Computed values

ordered Hg0.5Zn0.5Te [P-4m2], +3% equibiaxial strain in (001) by HSE06 => calculated electronic band gap 0.88 eV
wurtzite InAs [P63mc] by sX-LDA (remark: doubtful: the gap is so narrow that the bands may be crossed or inverted) => calculated electronic band gap 0.11 eV [expt.: InAs (wurtzite, P63mc): band gap = 0.48 eV (nanostructure, 10 K, polarized photocurrent spectroscopy)]
Sr2CdSi [Amm2], on the lattice of Sr2InSi by HSE06 => calculated electronic band gap 0.00 eV
Au2CdF8 [C2/m] by r²SCAN+rVV10 (remark: without LO-TO splitting) => maximum zone-center phonon frequency (no LO-TO splitting) 602 1/cm
Sr2BN2I [R-3m] by BEEF-vdW => G_VRH 15.86 GPa, Young's modulus (Voigt–Reuss–Hill average) 42.07 GPa, C11 73.09 GPa, C12 30.22 GPa, C13 22.33 GPa
TaWRu4Ir2 [C2/m] by PET-MAD-S 1.6 (machine-learned potential) => bulk modulus B 266 GPa
TcKRb2O4 [I-4], 7.5 GPa by r²SCAN0 => calculated direct band gap 3.764 eV
monoclinic WNiO4 by vdW-DF2 (remark: not the ground state) => V/N 11.5 Å³ per atom [expt.: volume = 10.65 Å³/atom (diffraction)]
In3Al3P5Bi [Cm] by PBEsol => harmonic average of the effective mass of holes over crystal directions 0.176 m₀, G_VRH 32.43 GPa, Young's modulus (Voigt–Reuss–Hill average) 83.77 GPa, Poisson's ratio (Voigt–Reuss–Hill average) 0.292, polycrystalline P-wave velocity 4.969 km/s
HfMnBr6 [R-3], constrained to the MnPtBr6 lattice by r2SCAN => average nearest-neighbor distance 2.598 Å, average distance from the Hf site to its 6 nearest neighbors 2.592 Å
ordered Ga0.6Al0.4As [Imm2] by r2SCAN => softest optical mode frequency at q = 0 (negative if unstable) 68.91 1/cm, mean κ_lat (T = 300 K) 33.59 W/(m·K), κ_l,avg (300 K, no isotope scattering) 34.04 W/(m·K)
Cs2SbOF5 [I4mm] by LDA => average electron effective mass 0.74 m₀